Simulation summary

We ran DFT (r2SCAN) on Mg6In2N (space group P4/mmm) and found that its volume per atom is 19.0 Å³ per atom.
As measured, ZrRu2 (P63/mmc) has a volume of 16.23 Å³/atom (diffraction). When ZrRu2 (space group P63/mmc) is calculated with DFT (r2SCAN), the volume per atom is 16.4 Å³ per atom.
We ran r2SCAN+rVV10 on Sr2AgAu3Bi4 (space group P-4m2) and found that its volume per atom is 27.6 Å³ per atom.
We ran DFT (r2SCAN) on tetragonal intermetallic MnCo5Al4 (space group P4/mmm, #123) and found that its volume per atom is 11.4 Å³ per atom.
We ran DFT (r2SCAN) on Ca8Pd2Pt (space group Cm) and found that its volume per atom is 30.8 Å³ per atom.
When hexagonal Mg2Ca2GeSi (space group P-6m2, #187) is calculated with DFT (r2SCAN), the volume per atom is 23.1 Å³ per atom.
In experiments on AgIn2 (I4/mcm), the volume is 22.17 Å³/atom (diffraction). When orthorhombic intermetallic AgIn2 (space group Cmmm, #65) is calculated with DFT (r2SCAN), the volume per atom is 22.5 Å³ per atom.
When TiTaFeRu (space group P4mm) is calculated with DFT (r2SCAN), the volume per atom is 14.5 Å³ per atom.
When triclinic CaP15 (calcium phosphide) (space group P-1, #2) is calculated with r2SCAN+rVV10, the volume per atom is 20.5 Å³ per atom.
We ran DFT (r2SCAN) on orthorhombic intermetallic V3MoCr4 (space group Pmmm, #47) and found that its volume per atom is 13.0 Å³ per atom.
We ran DFT (r2SCAN) on Sc3IrPd2Al3 (space group P-62m) and found that its volume per atom is 17.6 Å³ per atom.
When tetragonal intermetallic CaY3Mg2 (space group P4/mmm, #123) is calculated with DFT (r2SCAN), the volume per atom is 31.1 Å³ per atom.